| Compound | Functional | Computed band gap E_g [eV] | experiment |
|---|---|---|---|
| NiAs-type cobalt arsenide | DFT-LDA | 0.00 | CoAs (Pnma): band gap = 0 eV (a metal, no gap) |